Calculated properties

Q: What does v2-sregTM give for tetragonal BaWO4 (+2% (001) biaxial strain)?
A: The computed smallest direct gap is 4.925 eV.

Q: What does HSE give for CsRbBr2F2 in I4mm (at 4 GPa)?
A: The computed smallest direct gap is 3.957 eV.

Q: What does r2SCAN+D3(BJ)-ATM give for CdZn2In2O6 in R3m, rhombohedral?
A: The computed smallest direct gap is 0.879 eV.

Q: What does HSE give for HgSe in P3221?
A: The computed smallest direct gap is 2.128 eV.
When HgSe (F-43m) is measured, the band gap is 0.0 eV (zero-gap material).

Task: estimate the GW (G0W0 from r2SCAN) result for K2CuIrH6 in P-3m1 (+0.5% biaxial strain in the (0001) plane).
Answer: computed smallest direct gap 3.308 eV

Task: estimate the HSE result for tetragonal perovskite PbTiO3.
Answer: computed smallest direct gap 3.883 eV

Q: What does HISS give for ZnPb3S2Se2 in Pmm2?
A: The computed smallest direct gap is 0.737 eV and the hole mass (harmonic mean over directions) is 0.218 m_e.

Q: What does HSE give for Cd3AsBr2Cl in Pm, monoclinic?
A: The computed smallest direct gap is 1.674 eV.

Task: estimate the r2SCANh result for WMo3Se8 in P-6m2 (-0.75% uniaxial strain along [11-20]).
Answer: computed smallest direct gap 1.784 eV

Task: estimate the HSE06+D3 result for O in Cmcm, orthorhombic (P = 1.5 GPa).
Answer: computed smallest direct gap 2.151 eV

Q: What does HSE give for W3MoSe8 in P-6m2, hexagonal (+1.2% (0001) biaxial strain)?
A: The computed smallest direct gap is 1.484 eV.

Q: What does rVV10 give for SnPtS3Se in Cm, monoclinic?
A: The computed smallest direct gap is 1.010 eV.

Q: What does evGW0@r2SCAN give for CsRbHOCl in P1, triclinic (+1.5% (001) biaxial strain, out-of-plane dimension fixed)?
A: The computed smallest direct gap is 6.063 eV.

Task: estimate the HSE result for Ga2Al2Sb3As in Pmm2, orthorhombic.
Answer: computed smallest direct gap 1.097 eV

Q: What does HSE give for Sr6ZrO8 in Fm-3m, cubic (P = 6 GPa)?
A: The computed smallest direct gap is 5.466 eV.

Task: estimate the RS-DDH result for MgY2O4 in Cmcm, orthorhombic.
Answer: computed smallest direct gap 5.915 eV

Q: What does PBE0 give for GaBP2 in P-4m2 (+1.2% biaxial strain in the (110) plane)?
A: The computed smallest direct gap is 2.112 eV.

Q: What does HSE give for cubic InN (+1% strain applied along the [110] axis)?
A: The computed smallest direct gap is 0.437 eV.
Experimentally, unstrained InN (zincblende, F-43m) has a band gap of 0.61 eV (direct).

Q: What does r2SCAN0 give for In2AlN3 in P-3m1, trigonal (-0.8% (0001) biaxial strain)?
A: The computed smallest direct gap is 3.420 eV.

Task: estimate the SCAN result for cubic BN.
Answer: computed smallest direct gap 9.512 eV
In experiments on BN (hexagonal layered, P63/mmc), the smallest direct gap is 6.36 eV (film, 300 K, photocurrent excitation spectroscopy).

Q: What does r²SCAN give for rutile MgF2 in P42/mnm?
A: The computed smallest direct gap is 8.106 eV.
Experimentally, it has a band gap of 12.0 eV.

Task: estimate the HSE result for chalcopyrite AgAlTe2.
Answer: computed smallest direct gap 2.087 eV
When it is measured, the band gap is 2.27 eV (300 K, room-temperature measurement quoted from Tell et al.).

Task: estimate the vdW-DF3-opt1 result for wurtzite ZnTe in P63mc.
Answer: computed smallest direct gap 1.192 eV
As measured, ZnTe (P63mc) has a band gap of 2.3 eV (nanostructure, micro-photoluminescence of single nanowires at room temperature).

Q: What does r2SCAN+D3(BJ) give for Cr2S3Se in P3m1, trigonal?
A: The computed smallest direct gap is 0.536 eV.

Task: estimate the HISS result for RuIn3 in P42/mnm, tetragonal (ε = +2.4% along [110], all other strain components zero).
Answer: computed smallest direct gap 1.119 eV, energy relative to the unstrained cell 7.347 meV/atom and uniaxial stress, positive in tension 4.343 GPa

Task: estimate the AM05 result for GaAl2P3 in Imm2, orthorhombic.
Answer: computed smallest direct gap 1.846 eV

Task: estimate the evGW@r2SCAN result for Cu2GaAlS4 in I-42m, tetragonal.
Answer: computed smallest direct gap 2.189 eV

Task: estimate the r²SCAN result for K2PCl5 in I4mm, tetragonal.
Answer: computed smallest direct gap 3.418 eV

Q: What does GAM give for KNa2PO3S in Cm, monoclinic?
A: The computed smallest direct gap is 4.437 eV.

Q: What does ωB97X give for chalcopyrite ZnSnN2?
A: The computed smallest direct gap is 5.910 eV.

Q: What does HISS give for Mg3Cd3S4Te2 in P3m1, trigonal?
A: The computed smallest direct gap is 1.707 eV and the hole mass (harmonic mean over directions) is 0.488 m_e.

Q: What does GGA-PBEsol give for KLuTe2 in R-3m, rhombohedral?
A: The computed smallest direct gap is 2.144 eV.